| Formula | Space group | Functional | Volume [Å3/atom] | observed |
|---|---|---|---|---|
| ordered CsI2.5Cl0.5 | No. 166 | DFT (PBEsol) | 43.4 | - |
| Ag3AuSn | Cm | DFT (PBEsol) | 17.9 | - |
| hexagonal Li3Sb | P63/mmc | DFT (r2SCAN) | 19.9 | volume 19.88 Å³/atom (diffraction) |
| Mg2Be4S3Se3 | P3m1 | HISS+SOC | 18.3 | - |
| LuC3O6H3 | No. 160 | vdW-DF-C09 | 8.9 | - |
| HgIn2Se4 | P-42m | B1WC | 28.1 | HgIn2Se4 (I-4): volume 28.00 Å³/atom (diffraction) |
| L21 NbNi2Sn | - | DFT (PBEsol) | 14.3 | volume 14.74 Å³/atom (diffraction) |
| Al1 Ga2 In1 P4 | No. 115 | DFT (PBEsol) | 21.4 | - |